Simulation summary

SmAlO3 perovskite
functional: revPBE
cell parameter a: 5.404 Å
cell length b: 7.591 Å
lattice constant c: 5.346 Å
experimental value: a = 5.29, b = 7.474, c = 5.291 Å (diffraction, on the paper's own axes)

CsSmCdSe3 (cesium samarium cadmium selenide) in Cmcm
functional: revPBE+D3
cell parameter a: 4.272 Å
cell length b: 15.900 Å
lattice constant c: 11.157 Å
experimental value: a = 4.3, b = 15.779, c = 11.201 Å (153 K, diffraction, on the paper's own axes)

K2B4O7 in P-1
functional: HSE06+D3
cell parameter a: 6.442 Å
cell length b: 9.522 Å
lattice constant c: 10.338 Å
unit-cell parameter α: 89.42 degrees
angle β between lattice vectors a and c: 77.23 degrees
angle between the a and b axes: 78.81 degrees

EuAuSb (europium gold antimonide) in P6_3/mmc
functional: LAK
cell parameter a: 4.783 Å
lattice constant c: 8.632 Å
experimental value: a = 4.669, c = 8.486 Å (Ni2In type, powder, X-ray diffraction)

CsLu7S11 in Cmce
functional: revPBE+D3
cell parameter a: 15.051 Å
cell length b: 13.240 Å
lattice constant c: 18.603 Å
experimental value: a = 15.228, b = 13.357, c = 18.777 Å (293 K, diffraction, on the paper's own axes)

KAsSe2 in Cc
functional: r2SCAN+D3
cell parameter a: 7.720 Å
cell length b: 10.449 Å
lattice constant c: 12.670 Å
angle β between lattice vectors a and c: 108.80 degrees

delafossite PdCrO2
functional: B3LYP
cell parameter a: 2.976 Å
lattice constant c: 18.143 Å
experimental value: a = 2.923, c = 18.093 Å (delafossite, 300 K, hexagonal setting, synchrotron X-ray powder diffraction)

Mo
functional: PBE+D3
cell parameter a: 3.130 Å
experimental value: a = 3.14 Å (bcc, 293 K)

HgIn2Se4 in I-4
functional: PBEsol
cell parameter a: 5.845 Å
lattice constant c: 11.538 Å
experimental value: a = 5.764, c = 11.8 Å (defect chalcopyrite, 298 K)

Cs2Ag2TiS4 (cesium silver titanium sulfide) in P4_2/mcm
functional: vdW-DF-cx
cell parameter a: 5.958 Å
lattice constant c: 13.547 Å
experimental value: a = 6.024, c = 13.566 Å (153 K, X-ray diffraction)

H4B2O4 in P2_1/c
functional: optB86b-vdW
cell parameter a: 7.209 Å
cell length b: 7.637 Å
lattice constant c: 6.927 Å
angle β between lattice vectors a and c: 114.63 degrees

AuBe5-type ZrNi5 in F-43m
functional: vdW-DF-cx
cell parameter a: 6.623 Å
experimental value: a = 6.72 Å